Calculated properties

Formula & Space group & Case & Method & Average volume per atom [Å³ per atom] & observed \\
\hline
ZnGaAsS & R3m & - & r2SCAN & 21.3 & - \\
ScCu$_4$Zn$_8$ & I4/mmm & - & r2SCAN & 13.8 & - \\
In$_7$AlP$_8$ & F$\bar{4}$3m & - & r2SCAN & 25.0 & - \\
Cd2ZnS3 & Imm2 & - & r2SCAN & 23.3 & - \\
Y2Zr3Si4 & P41212 & - & r2SCAN+rVV10 & 20.1 & - \\
HoTiO$_3$Cl & C2/m & - & r2SCAN & 14.7 & - \\
MgNi$_4$Zn$_8$ & I4/mmm & - & r2SCAN & 13.4 & - \\
L12 LuPt$_3$ & - & - & r2SCAN & 16.6 & volume 16.33 Å³/atom (diffraction) \\
Bi$_2$SnTe$_4$ & R$\bar{3}$m & - & vdW-DF-cx & 33.2 & - \\
LaYPd$_4$ & Cmcm & - & r2SCAN & 20.3 & - \\
LaNi4B & P6/mmm & - & r2SCAN+rVV10 & 12.7 & volume 13.90 Å³/atom (diffraction) \\
CoZn$_3$ & P6$_3$/mmc & spin-unpolarized & r2SCAN & 12.4 & - \\
Ba$_2$La$_3$Si$_7$ & P$\bar{6}$2m & - & r2SCAN & 26.1 & - \\
Pb$_{18}$TiSnO$_{22}$ & I4 & spin-unpolarized & HSE06+D3 & 17.8 & - \\
CsSbO$_2$ & C2/c & - & r2SCAN & 24.1 & - \\
Y2CoRu3 & R-3m & - & r2SCAN & 17.1 & - \\
Ca$_8$Mn$_{15}$GeSb$_{16}$ & Cm & - & r2SCAN+rVV10 & 26.1 & - \\
ZrAgBe & Cmcm & - & r2SCAN & 16.1 & - \\
Nd$_2$MnRhO$_6$ & P2$_1$/c & - & r2SCAN & 12.0 & - \\
Co$_7$GeB$_{16}$O$_{32}$ & C2 & - & r2SCAN+U & 8.1 & - \\
SrZn2O3 & Immm & - & r2SCAN+rVV10 & 12.2 & - \\
Ga$_{16}$Ge$_8$TeS$_7$ & I$\bar{4}$ & - & r2SCANh & 22.5 & - \\
MnNbSe$_5$ & P2$_1$/m & - & r2SCAN+rVV10 & 22.0 & - \\
HfWN$_2$ & Pnma & - & r2SCAN & 10.9 & - \\
beta-Mn$_3$Al$_9$Si & - & - & r2SCAN & 14.3 & - \\
Y$_2$In & P6$_3$/mmc & - & r2SCAN & 28.4 & volume 28.26 Å³/atom (diffraction) \\
Ba$_7$Ta$_{16}$VO$_{48}$ & P$\bar{3}$1m & - & r2SCANh & 15.1 & - \\
ZrSb & Fm$\bar{3}$m & - & r2SCAN & 25.0 & - \\
Pb$_4$Sn$_{11}$MoTe$_{16}$ & I4/mmm & - & r2SCAN+rVV10 & 31.9 & - \\
PdRu2Nb4Te12 & C2/m & - & r2SCAN+rVV10 & 26.3 & - \\
ZrTi2Al & Amm2 & - & r2SCAN & 18.2 & - \\
Gd2Zr2O7 & Fd-3m & - & r2SCAN+rVV10 & 13.3 & - \\